Simulation summary

r2SCAN meta-GGA predicts that barium zinc arsenide (Ba<sub>3</sub>Zn<sub>2</sub>As<sub>4</sub>) [C2/m] has a cell volume per atom of 28.2 Å³/atom. Experimentally, it has a volume of 28.08 Å³/atom (296 K, diffraction).
DFT (PBE) gives the Ti-Co-Al compound Ti<sub>3</sub>CoAl<sub>8</sub> [C2/m] a cell volume per atom of 15.1 Å³/atom.